KLaCr2O8 (P21/c): theory against experiment

Volume
- lab: 15.01 Å³/atom (diffraction)
- calculated, HSE06 hybrid DFT: 15.3 Å³/atom
- calculated, r2SCANh: 14.91 Å³/atom
- calculated, r2SCAN meta-GGA: 14.99 Å³/atom
- calculated, r2SCAN+U: 14.99 Å³/atom